Simulation summary

We ran r2SCAN meta-GGA on KNa2As (Pmmn) and found that its volume per atom is 29.7 Å³ per atom.

When wolframite-type nickel(II) molybdate (under biaxial strain of +1% in the (010) plane) is calculated with r2SCAN meta-GGA (remark: not the ground state), the volume per atom is 10.6 Å³ per atom.

We ran r²SCAN+D3(BJ)-ATM on Rb2Ba2BiSb (P-4m2) (in the unit cell of K2Ba2BiSb) and found that its computed VBM–CBM gap is 1.25 eV.

We ran r2SCAN meta-GGA on ordered Al0.125Ga0.875N (P3m1) and found that its volume per atom is 11.2 Å³ per atom.

We ran rMS-RPBEl on ordered Al0.25Ga0.75Sb0.25As0.75 (Pm) (remark: doubtful: the gap is so narrow that the bands may be inverted) and found that its electron effective mass m* is 0.05 m_e.

When MgAl2ZrO6 (P-3m1) is calculated with DFT (PBEsol) (remark: doubtful), the electron effective mass m* is 3.83 m_e.

When MgCd2Zn4O7 (Cm) (under biaxial strain of -1% in the (001) plane) is calculated with DFT (PBEsol), the strain energy Es is 1.593 meV atom⁻¹ and the half-trace of the in-plane stress tensor (compression negative) is -2.497 GPa.

We ran HSE06 hybrid DFT on Y3Lu5O4 (C2) and found that its mean density of states in a window of roughly ±0.4 eV centred on EF is 0.379 states/eV per atom.

We ran HSE06 hybrid DFT on RuRhPtAl3 (Amm2) (+3% equibiaxial strain in (001), other strain components zero) and found that its computed VBM–CBM gap is 0.00 eV.

When ZrSi4C5 (P3m1) is calculated with optB88-vdW, the computed VBM–CBM gap is 1.02 eV.

When rock salt indium mononitride (under biaxial strain of -2.4% in the (110) plane) is calculated with optB88-vdW, the volume per atom is 12.8 Å³ per atom. As measured, unstrained InN (P63mc) has a volume of 15.39 Å³/atom (diffraction).

We ran DFT (PBEsol) on TiVB4 (P6/mmm) and found that its mean density of states in a window of roughly ±0.2 eV centred on EF is 0.311 states/eV per atom, its Drude plasma energy ħω_p averaged over directions is 5.601 eV, its in-plane Drude plasma frequency is 5.731 eV, its ħω_p,c is 5.331 eV, its ⟨ρλ⟩ (orientational average) is 8.898 10⁻¹⁶ Ω m² and its basal-plane ρλ is 8.346 10⁻¹⁶ Ω m².

When Nb (Fddd) (at 3 GPa) is calculated with r2SCAN meta-GGA, the mean density of states in a window of roughly ±0.2 eV centred on EF is 1.053 states/eV per atom and the mean Fermi speed is 5.840 10⁵ m/s.

When Pb2TeBr2 (R-3m) is calculated with vdW-DF3-opt2 (remark: without LO-TO splitting), the highest phonon wavenumber at q = 0 (without LO–TO splitting) is 129 cm⁻¹.

We ran BLYP on ordered La3AsSe1.5S0.5 (C2) (in the unit cell of La6P2Se3S) and found that its mean density of states in a window of roughly ±0.4 eV centred on EF is 0.509 states/eV per atom.

We ran SevenNet-0 (machine-learned potential) on Ga2NP (R3m) (under biaxial strain of -3% in the (0001) plane) and found that its strain energy Es is 11.64 meV atom⁻¹ and its half-trace of the in-plane stress tensor (compression negative) is -3.797 GPa.